Calculated properties

Magnéli phase purple tungsten oxide was studied in DFT (PBE), where its E<sub>f</sub> equals -2.15 eV atom⁻¹. Experimentally, it has a formation enthalpy of -13800 kJ/mol (monoclinic). Within HSE06+D3, Reuss's bound, as under hydrostatic pressure, ferroelectric sodium nitrite is found to have a bulk modulus K of 30 GPa. In the lab, it shows a bulk modulus of 21.9 GPa (single crystal, diamond-anvil single-crystal XRD). Within HSE06 hybrid DFT, magnetite (ferrosoferric oxide) (Fd-3m) is found to have a theoretical E<sub>gap</sub> of 0.84 eV. pyrite-type nickel disulphide (Pa-3) was studied in DFT (PBEsol), where its V/N equals 14.0 Å^3/atom. In experiments on it, the volume is 15.32 Å³/atom (295 K, diffraction). Within r2SCAN+rVV10, Ga4 S7 Sn1 (Pc) is found to have a length of lattice vector a of 7.262 Å, a unit-cell edge length b of 6.357 Å, a cell parameter along the c axis of 12.417 Å and an interaxial angle β of 106.63 deg. Measurements on Ga4 S7 Sn1 (Pc) find a = 7.269, b = 6.361, c = 12.408 Å (293 K, X-ray diffraction, on the paper's own axes). Within PBE+D3, rock-salt barium monotelluride (Fm-3m) is found to have an E<sub>f</sub> of -1.81 eV atom⁻¹. In experiments on BaTe (Fm-3m), the formation enthalpy is -269.6 kJ/mol. scandium(III) fluoride (ScF<sub>3</sub>) (Pm-3m) was studied in LAK, where its elastic tensor component C<sub>33</sub> equals 273 GPa, its elastic tensor component C<sub>44</sub> equals 18.9 GPa and its elastic tensor component C<sub>66</sub> equals 18.9 GPa. wulfenite (lead molybdenum oxide) (I4<sub>1</sub>/a) was studied in PET-OMAD, harmonic, on a structure that the potential relaxed and DFT didn't (remark: without LO-TO splitting), where its top zone-centre optical mode equals 849 cm^-1. In experiments on it, the highest zone-centre phonon is 876 cm⁻¹ (tetragonal wulfenite, powder, Raman spectroscopy). Sc5Ge3 (P63/mcm) was studied in r2SCAN+D3, where its V/N equals 19.8 Å^3/atom. Within LAK, cobalt ferrite (CoFe<sub>2</sub>O<sub>4</sub>) (Imma) is found to have an E<sub>f</sub> of -1.74 eV atom⁻¹. As measured, CoFe2O4 (Fd-3m) has a formation enthalpy of -1089 kJ/mol, or -1.6119 eV/atom (298 K). Within B3LYP, 2-manganese tetraphosphide (single point on the r2SCAN geometry) is found to have a theoretical smallest direct band-gap energy E<sub>g</sub>,dir of 2.07 eV. In experiments on MnP4 (monoclinic 8-layer (8L), C2/c), the band gap is 0.28 eV (single crystal, thermal gap, twice the resistivity activation energy, resistivity vs temperature). tetragonal caesium superoxide was studied in AM05, where its spin moment of oxygen equals 0.32 μ_B. cubic perovskite barium zirconium oxide was studied in PBE+D3, where its bulk modulus K equals 156 GPa. spinel mercury thiochromite (single point on the r2SCAN geometry) was studied in PBEsol with its own U and V, where its spin moment of chromium equals 3.09 μ_B. Measurements on it find an ordered moment of 2.71 μB (for Cr, 4.2 K). Within mBJ, Cs1 O12 Se2 Ta3 (P-3m1) (single point on the r2SCAN geometry) is found to have a theoretical E<sub>gap</sub> of 4.05 eV. Within SCAN, Ba2YInTe5 (Cmc21) is found to have a length of lattice vector a of 4.562 Å, a unit-cell edge length b of 20.446 Å and a cell parameter along the c axis of 14.270 Å. When it is measured, a = 4.514, b = 20.087, c = 14.093 Å (153 K, diffraction, on the paper's own axes).